Simulation summary

Zn₃TeS₂ (I2₁2₁2₁, No. 24); Stillinger-Weber (force field); mean atomic volume 21.4 Å^3/atom
Sn3GeO8 (P-4m2); rigid-ion Morse (force field); mean atomic volume 12.5 Å^3/atom
CdSnAsSb (R3m, No. 160); PBEsol; mean atomic volume 30.9 Å^3/atom
AgSbF₆ (R3̄, No. 148), at 6 GPa; PBEsol; mean atomic volume 13.2 Å^3/atom; vs measured: AgSbF6 (Ia-3) at ambient pressure: volume 14.70 Å³/atom (diffraction)
MgHg₅SSe₅ (Cm, No. 8); N12; mean atomic volume 26.6 Å^3/atom
BaCu₂S₂ (I4₁/amd, No. 141); PET-OMAD-S (machine-learned potential); mean atomic volume 24.1 Å^3/atom; vs measured: BaCu2S2 (Pnma): volume 19.67 Å³/atom (diffraction)
Ti₃AuZn₂ (P4mm, No. 99); vdW-DF3-opt1; mean atomic volume 15.6 Å^3/atom
ordered MgSe₀.₁₂₅S₀.₁₂₅Te₀.₇₅ (Pm, No. 6); LDA; mean atomic volume 30.0 Å^3/atom
In₇P₂As₃Sb₂ (R3m, No. 160); PET-MAD-S 1.6 (machine-learned potential); mean atomic volume 29.4 Å^3/atom
ordered Mg₀.₆Zn₀.₄O (Immm, No. 71); PBEsol; mean atomic volume 9.5 Å^3/atom
KNa₂ZnH₅ (Immm, No. 71), under biaxial strain of -1% in the (001) plane; r2SCAN; mean atomic volume 12.7 Å^3/atom
ordered Mg₀.₂₅Cd₀.₂₅Zn₀.₅S (I4̄2m, No. 121), +0.75% uniaxial strain parallel to [110]; PET-OMAD-S+D3(BJ) (machine-learned potential); mean atomic volume 20.8 Å^3/atom
ordered FrCs₁.₅Rb₀.₅H₃ (Cm, No. 8); PBEsol; mean atomic volume 30.3 Å^3/atom
Zr₂TiVN₄ (P3m1, No. 156); HISS; mean atomic volume 10.3 Å^3/atom
Zr₂CdZn₆ (P6/mmm, No. 191); PBEsol; mean atomic volume 16.5 Å^3/atom
ScPt₂Ga (P6₃/mmc, No. 194); optB88-vdW; mean atomic volume 17.4 Å^3/atom